Simulation summary

## Rb2FeTiO4 in Cmc21
r2SCAN+U results
formation enthalpy: -2.31 eV per atom

## GaAsO4 (gallium arsenate) in No. 63, non-spin-polarized
r2SCAN+U results
formation enthalpy: -1.73 eV per atom
measured: GaAsO4 (P3121): formation enthalpy = -240.6 kcal/mol (298 K)

## pyrochlore Y2Ti2O7 in Fd-3m
r2SCANh results
average volume per atom: 11.6 Å³ per atom
measured: volume = 11.70 Å³/atom (293 K, diffraction)

## SnPdPr in No. 62
DFT (r2SCAN) results
average volume per atom: 23.9 Å³ per atom
measured: volume = 23.26 Å³/atom (diffraction)